Computed values

Formula	Space group	Case	Method	Remark	Result	measured
CaH2Pd	R-3m, #166	-	DFT (r2SCAN)	-	lowest zone-center optical phonon frequency (negative if imaginary) 124.7 cm-1	-
TaTi3Sb2P2	P3m1	-	hybrid DFT (HSE06)	-	formation energy per atom -0.90 eV/atom	-
tetragonal LaO4V	-	-	DFT (r2SCAN)	-	isotropic average of the lattice thermal conductivity tensor at 300 K 8.113 W m-1 K-1; in-plane (⊥ c) lattice thermal conductivity at 300 K 7.240 W m-1 K-1; lattice thermal conductivity in the c direction at 300 K 9.858 W m-1 K-1; isotropic average of the lattice thermal conductivity tensor at 300 K in the absence of isotopic disorder 8.120 W m-1 K-1	-
Au3CaSc2	P4/mmm, #123	-	TM	-	formation energy per atom -0.69 eV/atom	-
MnV3Zr2	R-3m, #166	-	hybrid DFT (HSE06)	-	calculated electronic band gap 0.00 eV	-
As3GaPSb3	R3m, #160	-	DFT-PBEsol	-	theoretical density 4.733 g/cm3; mean nearest-neighbour (NN) spacing 2.582 Å; unit-cell edge length a 3.843 Å; Sb-site bond length averaged over the 4 nearest neighbours 2.943 Å	-
TiZrInGa	P4mm	-	hybrid DFT (HSE06)	-	calculated electronic band gap 0.00 eV	-
Cd5MgTe7Zn	Cm, #8	-	DFT-PBEsol	-	formation energy per atom -0.44 eV/atom	-
N3Ta2V	Amm2, #38	-	SevenNet-0 (machine-learned potential)	-	bulk modulus 317 GPa	-
Hg4S2SeTe	P-4m2, #115	-	PET-MAD-S 1.6 (machine-learned potential)	-	C44 20.42 GPa; Poisson's ratio (Hill) 0.368; polycrystalline longitudinal elastic wave velocity vl 2.950 km/s; S-wave velocity of the polycrystalline material 1.347 km/s; elastic Debye temperature θD 146.7 K	-
Cu4NbPd	F-43m, #216	-	PBEsol+DMFT	-	maximum PM-phase persistent d-shell moment 0.191 μB; largest instantaneous d-shell magnetic moment 1.819 μB; quasiparticle mass enhancement 1/Z 1.085	-
Al2CuPS2	I-4m2, #119	-	LAK	-	calculated electronic band gap 1.70 eV	-
Se4TeZr	C2/m, #12	-	PET-OMat-S+D3(BJ) (machine-learned potential)	-	bulk modulus 36 GPa	-
AsCaGeRu2	I4mm, #107	-	PET-MAD-S 1.6 (machine-learned potential)	-	mean atomic volume 18.0 Å3/atom	-
GaVZn2	P4/mmm, #123	-	vdW-DF2	-	bulk modulus 90 GPa	-
HfN3Sc2	P-3m1, #164	-	rMS-RPBEl	-	electronic DOS in a window of about ±0.2 eV centered on the Fermi energy 0.172 states/eV per atom	-
Cu6ZnAl	P-6m2	-	r2SCAN+D4	-	electronic DOS in a window of about ±0.2 eV centered on the Fermi energy 0.303 states/eV per atom	-
monoclinic HfO2	-	-	DFT (r2SCAN)	-	unit-cell edge length a 5.093 Å; b 5.159 Å; lattice constant c 5.269 Å; theoretical density 10.24 g/cm3; lattice angle β of the conventional cell 99.49 degrees; maximum first-shell bond length around hafnium 2.237 Å	a = 5.116, b = 5.172, c = 5.295 Å (on the paper's own axes), density 10.108 g/cm³ (monoclinic, baddeleyite type, 298 K, X-ray density)
InSc2Zr	P4/mmm, #123	-	optB88-vdW	-	formation energy per atom -0.27 eV/atom	-
IrNb2Pd	P4/mmm, #123	-	N12	-	electronic DOS in a window of about ±0.2 eV centered on the Fermi energy 0.804 states/eV per atom; mean carrier speed at the Fermi energy 4.814 10⁵ m/s; unscreened plasma energy averaged over polarisation directions 6.358 eV; basal-plane Drude plasma energy ħω_p 6.758 eV; Drude plasma frequency for light polarized along c 5.471 eV; ρ0λ averaged over transport directions 6.694 10⁻¹⁶ Ω m²	-
ScAgCuIn	F-43m	+1% biaxial strain in the (001) plane	DFT-PBEsol	without LO-TO splitting	maximum zone-center phonon frequency (no LO-TO splitting) 217 cm-1	-
Pd5Tl	Cmmm, #65	-	PET-OMat-S (machine-learned potential)	without LO-TO splitting	maximum zone-center phonon frequency (no LO-TO splitting) 183 cm-1	-
CuInSn	R-3m	-	DFT-PBEsol	-	ρ0 × λ (∥ c) 10.33 10⁻¹⁶ Ω m²	-
Cu	Fm-3m	-	DFT-PBEsol	-	electronic DOS in a window of about ±0.2 eV centered on the Fermi energy 0.298 states/eV per atom; mean carrier speed at the Fermi energy 10.87 10⁵ m/s; unscreened plasma energy averaged over polarisation directions 9.086 eV; ρ0λ averaged over transport directions 6.515 10⁻¹⁶ Ω m²	plasma energy 9.3 eV (bulk, Drude parameter)